DFT results

At the LDA level, Fe2Si (P-3m1) (-0.8% uniaxial strain along [0001]) shows an E_strained − E_unstrained of 0.834 meV atom⁻¹ and a σ (uniaxial, tension positive) of -3.517 GPa.

At the rev-vdW-DF2 level, Br1 I2 Nb1 O1 (C2/m) (biaxially strained by +0.5% in the (010) plane) shows a m_e* of 2.23 m0.

According to TASK, Zn3Al2S5Se (R3) has a hole conductivity effective mass (directional harmonic mean) of 1.343 m0 and a median ħω of optical transitions of 8.104 eV.

According to PBEsol, Cd2 Pb2 S1 Se3 (P3m1) has a V/N of 31 A^3/atom.

According to r²SCAN, Mn2Ir2Co2GaSi (P-4m2) has a V/N of 13 A^3/atom.

According to PBEsol+DMFT, Al2 Co4 Mg1 Mn1 (Pmmm) has a largest screened d-shell local moment in the paramagnetic phase of 3.161 Bohr magnetons and a largest equal-time local magnetic moment of any d shell of 3.407 Bohr magnetons.

At the PET-OMAD-S (machine-learned potential) level, Ge2 S2 Sn1 Te1 (P-3m1) shows a V/N of 23 A^3/atom.

According to SevenNet-l3i5 (machine-learned potential), Fe3 Ni7 Pd1 Pt1 (Pmmm) has a bulk modulus B of 210 GPa.

According to HSE03, Mn4 Nb1 Ti1 (P-3m1) has a calculated energy gap of 0.0 eV.

According to LDA, Co1 Fe10 Pd1 (C2/m) has a calculated energy gap of 0.0 eV.

At the r²SCAN level, Ge3 V5 (P63/mcm) (remark: doubtful) shows a net spin moment of 0.3 Bohr magnetons per atom.

At the GLLB-SC level, B2 calcium monoselenide shows a m_e* of 0.47 m0.

According to Stillinger-Weber (force field), Cd3 Hg1 S1 Te3 (R3m) has a lowest Γ-point phonon frequency excluding acoustic modes (imaginary reported as negative) of 33.71 cm^-1.

At the rev-vdW-DF2 level, Co1 Ta1 Te2 (P21/c) (4.5 GPa) shows a density of states within about 0.4 eV of the Fermi energy of 0.744 states/eV per atom.

At the PET-OMat-S (machine-learned potential) level, Ba3CoNb2O9 (P-3m1) (remark: without LO-TO splitting) shows an ω_max(Γ) of 739 cm^-1. Experimentally, it has a highest zone-centre phonon of 780 cm⁻¹ (polycrystal, Raman).

At the r²SCAN level, CoPd (R-3m) (at 9 GPa) shows a density of states within about 0.2 eV of the Fermi energy of 0.931 states/eV per atom, an average band velocity magnitude at E_F of 4.098 10⁵ m/s, a spin polarization around the Fermi energy of -73.56 % and a maximum spin magnetic moment on a single atom of 2.079 Bohr magnetons. In experiments on CoPd (alloy, Fm-3m) at ambient pressure, the ordered moment is 2 μB (for Co, neutron diffuse scattering).